Computed values

1. CaPbO3 (Pm-3m): GGA-PBE density ρ 6.394 g/cm³, mean nearest-neighbour (NN) spacing 2.300 Å, unit-cell edge length a 4.249 Å, Pb-site bond length averaged over the 6 nearest neighbours 2.124 Å
2. TaReS$_{2}$Te$_{2}$ (P$\bar{6}$m2, #187): PBE+D3(BJ) atomic volume 20 Å³/atom
3. HfZrO$_{4}$ (Pc, #7), biaxial ε$_{∥}$ = -1%, (100) plane: HSE06@PBE computed direct gap E$_{g}$,dir 5.871 eV
4. NaH (Fm$\bar{3}$m, #225): GGA-PBEsol static dielectric constant ε$_{0}$ 10
5. PbZn3Se2Te2 (Cm): GGA-PBEsol effective mass of electrons 0.18 m0
6. Sc$_{2}$AlN$_{3}$ (P$\bar{3}$m1, #164): optB86b-vdW softest optical mode frequency at q = 0 (negative if unstable) 184.8 1/cm
7. HfTi$_{4}$Se$_{10}$ (P$\bar{3}$m1, #164), under biaxial strain of -3.6% in the (0001) plane, other dimensions fixed: PBE+D3(BJ) computed band gap E$_{g}$ 0.0 eV
8. rutile TiO$_{2}$: GGA-PBEsol (remark: doubtful) softest optical mode frequency at q = 0 (negative if unstable) 66.54 1/cm
9. In3GaSe3S (P3m1), -4.5% biaxial strain in the (0001) plane, other dimensions held: PBE+D3(BJ) softest optical mode frequency at q = 0 (negative if unstable) 22.51 1/cm
10. Ge$_{3}$Sn$_{3}$N$_{8}$ (P$\bar{6}$, #174): HSE06@PBE computed direct gap E$_{g}$,dir 1.728 eV
11. HfZrSe$_{4}$ (I4$_{1}$/a, #88): GGA-PBEsol computed band gap E$_{g}$ 0.6 eV
12. Mg$_{2}$Zn$_{2}$Si$_{4}$P$_{3}$N$_{5}$ (P1, #1): PBE+D4 computed band gap E$_{g}$ 1.8 eV
13. BaSnHfTiO$_{6}$ (F$\bar{4}$3m, #216): MACE-MPA-0+D3(BJ) (machine-learned potential) formation energy per atom -3.0 eV atom⁻¹
14. 19H-SiC (P3m1, #156), biaxial ε$_{∥}$ = +3%, (0001) plane: non-SCC DFTB (tight binding) atomic volume 11 Å³/atom [measured: unstrained SiC (P3m1): volume 10.34 Å³/atom (diffraction)]
15. Al$_{3}$AsSb$_{2}$ (P3m1, #156): PET-MAD-S 1.6+D3(BJ) (machine-learned potential) atomic volume 27 Å³/atom
16. LiGaSiO$_{4}$ (C2/m, #12): MACE-MPA-0 (machine-learned potential) formation energy per atom -2.4 eV atom⁻¹
17. HfSiC$_{2}$ (R3m, #160): MACE-MPA-0 (machine-learned potential) elastic stiffness c11 175.8 GPa, elastic stiffness c12 139.4 GPa, elastic stiffness c13 104.5 GPa, elastic stiffness c33 288.0 GPa, elastic stiffness c44 -9.86 GPa
18. Hf$_{2}$ZrGeO$_{8}$ (Amm2, #38): GGA-PBEsol formation energy per atom -3.0 eV atom⁻¹
19. KMnCO$_{3}$F (P$\bar{6}$m2, #187): r²SCAN (remark: not the ground state) atomic volume 13 Å³/atom
20. MnOsPtGa (R3m), +1.5% uniaxial strain along [0001]: PET-OMat-S (machine-learned potential) energy relative to the unstrained structure 2.620 meV per atom, σ (uniaxial, tension positive) 3.828 GPa
21. rutile SnO2 (P42/mnm), +1.12% shear strain between [100] and [001]: GGA-PBE computed band gap E$_{g}$ 0.9 eV [measured: unstrained SnO2 (P42/mnm): band gap 3.5 eV (approximate)]
22. MoWS$_{4}$ (P$\bar{3}$m1, #164): GGA-PBE (remark: doubtful: it includes the strain energy of another functional's geometry) formation energy per atom -0.9 eV atom⁻¹
23. SnGeSeTe (Amm2, #38), biaxial ε$_{∥}$ = -1.5%, (001) plane: GGA-PBE (remark: doubtful: so small a gap may close between the k-points) computed band gap E$_{g}$ 0.1 eV
24. Fe$_{3}$SnGe (R3m, #160), biaxial ε$_{∥}$ = -2.25%, (0001) plane: MACE-MPA-0 (machine-learned potential) atomic volume 14 Å³/atom
25. RuMo$_{2}$Si$_{6}$ (P$\bar{3}$m1, #164), external pressure of 6 GPa: r²SCAN (V − V$_{0}$)/V$_{0}$ -3.197 %
26. BaFe$_{2}$P$_{2}$Cl$_{2}$ (C2/m, #12): PBEsol+U (remark: doubtful) density of electronic states g(E) within roughly 0.2 eV on either side of the Fermi level 0.377 states/eV per atom, near-E$_{F}$ spin polarization 20.95 %
27. Ge$_{3}$C (R3m, #160): GGA-PBE density ρ 5.334 g/cm³, mean nearest-neighbour (NN) spacing 2.149 Å, unit-cell edge length a 3.666 Å, c-axis length 18.45 Å, C-site bond length averaged over the 4 nearest neighbours 2.150 Å
28. BaCaHfZrO$_{6}$ (Pmmm, #47): HSE06@PBE computed direct gap E$_{g}$,dir 5.336 eV
29. ZnP$_{2}$O$_{6}$ (C2/c, #15): r²SCAN computed direct gap E$_{g}$,dir 5.439 eV
30. As$_{2}$Te$_{2}$S (R3m, #160): DFT-LDA (remark: doubtful: it includes the strain energy of another functional's geometry) formation energy per atom 0.0 eV atom⁻¹
31. Ga$_{2}$Al$_{3}$As$_{5}$ (I$\bar{4}$m2, #119): AM05 effective mass of electrons 0.07 m0
32. GaAl$_{6}$P$_{7}$ (Cm, #8), biaxial ε$_{∥}$ = -3%, (010) plane: MACE-MPA-0+D3(BJ) (machine-learned potential) energy relative to the unstrained structure 20.92 meV per atom, mean in-plane stress (negative in compression) -5.537 GPa